First-principles data

time-dependent LDA run on Si-I finished: main EELS peak energy (TDDFT) = 16.7 eV
r²SCAN+rVV10 run on Ba2SnTe3 (No. 15) finished: E_form = -1.45 eV/atom
DFT-r2SCAN run on Ca3AlAs3 (Pnma) finished: average sound velocity vm = 3.35 km s⁻¹, longitudinal sound velocity along the fastest direction = 5.64 km s⁻¹, minimum sound velocity over all directions = 2.73 km s⁻¹, longitudinal acoustic impedance of the polycrystalline aggregate = 18.4 MRayl, Cahill–Watson–Pohl κL,min at T = 300 K = 0.68 W/(m·K)
DFT-r2SCAN run on BaPd2Bi (100) (No. 62) finished: E_vac − EF = 2.44 eV
DFT-r2SCAN run on VRh3 (Pm-3m) finished: electrical resistivity of a square nanowire 8 nm wide at 300 K (r2SCAN, with any SOC correction) = 23.4 μΩ·cm, electron Drude lifetime τD at T = 300 K from r2SCAN, with spin–orbit correction if any = 14.6 fs, resistivity due to phonon scattering at 77 K, calculated with Ziman's formula = 1.32 μΩ·cm, Drude plasma frequency from r2SCAN, SOC-corrected where applicable = 5.66 eV, phonon-limited TCR at 300 K (r2SCAN, including any SOC correction) = 0.372 % per K, resistivity anisotropy ρ_max/ρ_min (r2SCAN, with any spin-orbit correction) = 1.00
DFT-HSE06 run on Hf3GeO8 (No. 121) finished: calculated smallest direct band-gap energy Eg,dir = 6.57 eV, bandgap calculated with spin–orbit coupling (SOC) = 6.36 eV, mass per unit volume = 9.44 g/cm3, energy above the lowest-energy combination of other phases = 16 meV/atom
the Boltzmann equation for a metal (r²SCAN, scaled by Ziman's formula, with PBEsol's spin-orbit correction) run on Pt8In2As (P4/mmm) finished: Ziman resistivity ρe-ph at T = 77 K (r²SCAN plus SOC correction, if any) = 6.82 μΩ·cm
isotropic Eliashberg theory in r²SCAN run on Ba2CaRh (No. 12), spin-orbit: if heavy finished: isotropic Eliashberg Tc (r2SCAN, SOC-corrected where applicable) = 0.0 K
Boltzmann equation in PET-MAD, on a structure that the potential relaxed and DFT didn't, with Y's mass set to 175 run on YTaO4 (No. 13), temperature: 300, mass of: Y, mass: 175.0 finished: direction-averaged lattice thermal conductivity κ_lat at 300 K from the phonon BTE with a machine learning potential and one element's atomic mass altered = 6.71 W/(m·K), largest eigenvalue of the κl tensor at 300 K (Peierls–Boltzmann equation, machine-learned force field, mass of one species rescaled) = 8.33 W/(m·K), lowest directional κL at 300 K from the phonon Boltzmann transport equation using a machine-learning interatomic potential, with one element's mass modified = 4.64 W/(m·K), lattice thermal conductivity anisotropy ratio κ_max/κ_min at 300 K (BTE, machine-learned potential, one element's mass changed) = 1.79, MLIP-BTE mean phonon thermal conductivity κph at 300 K with no isotopic disorder and the atomic mass of one element replaced = 6.72 W/(m·K), phonon ⟨Γ/ω⟩ at 300 K (MLIP, BTE, modified mass for one element) = 1.92 %
DFT-r2SCAN run on YRu2Si2 (I4/mmm) finished: mass per unit volume = 6.97 g/cm3, energy above the lowest-energy combination of other phases = -171 meV/atom, cohesive energy = 6.18 eV/atom, density of states at the Fermi level = 0.42 per eV per atom
r²SCAN+rVV10 run on YIn3S6 (10-1) (No. 11) finished: valence band maximum below the vacuum level = 6.23 eV
Boltzmann equation in r²SCAN+U run on CaMnO3 (No. 62) finished: relative contribution of phonon coherences to the lattice thermal conductivity at 300 K (BTE, r2SCAN+U) = 7.58 %, r2SCAN+U average phonon linewidth-to-frequency ratio at 300 K = 1.6 %
r²SCAN+rVV10 run on K2S3 (Cmc21) finished: E_form = -0.97 eV/atom [measured: formation enthalpy = -467.3 kJ/mol (powder, 298.15 K, National Bureau of Standards selected value from evaluated thermochemical measurements)]
DFT-r2SCAN run on wulfenite (PbMoO4) (No. 88), (101) face finished: valence band maximum below the vacuum level = 6.19 eV
Ziman's formula (on r²SCAN's electron-phonon coupling, with PBEsol's spin-orbit correction) run on CaOsSi2 (No. 11) finished: phonon-limited TCR at 300 K (r2SCAN, including any SOC correction) = 0.375 % per K
DFT-PBEsol run on CsCl-type DyAl finished: ρph(300 K) along the most conductive axis = 22.02 μΩ·cm, resistivity anisotropy ρ_max/ρ_min = 1.00, resistivity due to phonon scattering at 77 K, calculated with Ziman's formula = 4.26 μΩ·cm, phonon-limited temperature coefficient of resistivity α (300 K) = 0.353 % per K, electron momentum relaxation time at 300 K (Drude model) = 15.4 fs, plasma frequency (PBEsol) = 3.80 eV